## fcc lead
BEEF-vdW results
K_0: 36 GPa
experiment: bulk modulus = 46 GPa (293 K)

## gadolinium orthoferrite (Pnma, orthorhombic)
GGA-PBEsol results
K_0: 180 GPa
experiment: bulk modulus = 182.9 GPa (orthorhombic perovskite, single crystal, high-pressure single-crystal X-ray diffraction)

## tetragonal CsPb2Br5
revPBE+D3 results
K_0: 15 GPa
experiment: bulk modulus = 11.5 GPa (tetragonal layered, high-pressure diffraction)

## C15 CaAl2 (Fd-3m, cubic)
BEEF-vdW results
K_0: 57 GPa
experiment: bulk modulus = 47 GPa

## gamma-copper(I) iodide (F-43m, cubic)
HSE results
K_0: 37 GPa
experiment: bulk modulus = 36.6 GPa (powder, high-pressure neutron diffraction)

## skutterudite cobalt triarsenide (Im-3, cubic)
vdW-DF3-opt2 results
K_0: 118 GPa
experiment: bulk modulus = 101 GPa (skutterudite)

## skutterudite rhodium triantimonide
revPBE results
K_0: 84 GPa
experiment: bulk modulus = 95 GPa (skutterudite, powder, 298 K, Birch fit below 10 GPa, B0' fixed at 6, high-pressure XRD)

## Sr (Fm-3m)
rev-vdW-DF2 results
K_0: 12 GPa
experiment: bulk modulus = 12.1 GPa (isothermal, piston-cylinder compression)

## PtAs2 (Pa-3)
rev-vdW-DF2 results
K_0: 141 GPa
experiment: bulk modulus = 224 GPa (cubic pyrite, powder, synchrotron X-ray diffraction in diamond anvil cell)

## tetragonal spinel manganese(II,III) oxide
PBE+U, under hydrostatic pressure results
K_0: 115 GPa
experiment: bulk modulus = 137.4 GPa

## diopside (calcium magnesium metasilicate)
HSEsol results
K_0: 116 GPa
experiment: bulk modulus = 114 GPa (diopside, 298 K, isothermal)

## bcc tungsten
MS2 results
K_0: 333 GPa
experiment: bulk modulus = 323.2 GPa (300 K)

## Cd2SiO4 (Fddd)
r2SCANh, Reuss's bound, as under hydrostatic pressure results
K_0: 126 GPa
experiment: bulk modulus = 119.2 GPa (single crystal, 298 K, single-crystal X-ray diffraction in a diamond-anvil cell to 9.51 GPa)

## rock-salt CsF (Fm-3m)
r2SCAN+D4 results
K_0: 27 GPa
experiment: bulk modulus = 23.5 GPa (rock-salt)

## rutile iron(II) fluoride
HSEsol results
K_0: 114 GPa
experiment: bulk modulus = 100 GPa (rutile, single crystal, 298 K, isothermal, high-pressure X-ray diffraction)

## rock-salt tin telluride (Fm-3m, cubic)
r2SCAN0 results
K_0: 46 GPa
experiment: bulk modulus = 42 GPa (rock-salt)